DFT results

GGA-PBEsol predicts that Li2AgPS4 [No. 121] has a formation energy of -0.7 eV/atom.
GGA-PBEsol predicts that MgHgZn2Te3Se [No. 8] has a volume of 29 Å³/atom.
LDA predicts that MgSnF6 [Fm-3m] has a mean electron effective mass of 0.59 m_e.
LDA predicts that the scandium aluminum bismuth oxide ScAlBi2O6 [No. 8] has a hole mass (harmonic mean over directions) of 1.571 m_e.
r²SCAN gives Nb5Mo3 [Cmmm] a phonon-limited resistivity at 300 K of 9 μΩ cm.
GGA-PBEsol gives SnGeSi2O8 [No. 10] a bulk modulus of 252 GPa.
LDA gives ScInGaAl3P6 [P3] a mean electron effective mass of 0.52 m_e.
PET-OMat-S (machine-learned potential) predicts that the bismuth scandium aluminum nitride Bi2Sc2AlN5 [No. 160] has a formation energy of -0.6 eV/atom.
r²SCAN predicts that the gadolinium copper manganese germanide GdCuMnGe2 [No. 119] ((100)-plane biaxial strain: -3.6%, cell clamped out of plane) has a density of states within about 0.2 eV of the Fermi level of 0.401 states/eV per atom, a spin polarisation near the Fermi level of -36.27 %, a largest spin moment on one atom of 7.188 μB, an energy relative to the unstrained cell of 37.88 meV/atom and a mean in-plane stress, positive in tension of -10.39 GPa.
HSE06 predicts that the gallium aluminum nitride Ga3AlN4 [No. 160] ([11-20] axis strained by +1.6%, remaining dimensions unchanged) has a calculated band gap of 3.3 eV. In the lab, Ga3AlN4 (alloy, P63mc) shows a band gap of 3.95 eV (film, 106 nm, 300 K, spectroscopic ellipsometry).
MACE-MPA-0 (machine-learned potential) gives gallium phosphate [No. 82] ([110] axis strained by +1.5%, remaining dimensions unchanged) an energy relative to the unstrained cell of 0.472 meV/atom and a uniaxial stress, positive in tension of 0.624 GPa.
r²SCAN predicts that body-centered cubic tantalum (-0.5% (111) biaxial strain) has a phonon-limited resistivity at 300 K of 14 μΩ cm. In the lab, unstrained Ta (bcc, Im-3m) shows a resistivity of 13.1 μΩ cm.
MACE-MPA-0 (machine-learned potential) predicts that the Sr-Cu-Ag compound SrCu4Ag [No. 160] has a transverse speed of sound in a polycrystal of 1.645 km/s and an elastic Debye temperature of 211.4 K.
MACE-MPA-0 (machine-learned potential) predicts that La2Zn2GeSn [No. 187] (remark: without LO-TO splitting) has a highest zone-center phonon frequency of 222 cm-1.
HSE12 gives the barium nickel phosphide BaNi2P2 [No. 139] (+2.4% (001) biaxial strain) a density of states within about 0.2 eV of the Fermi level of 0.439 states/eV per atom, an energy relative to the unstrained cell of 11.61 meV/atom and a mean in-plane stress, positive in tension of 4.038 GPa.
HSE06 gives Hg4Zn4Se5S3 [No. 1] a volume of 25 Å³/atom.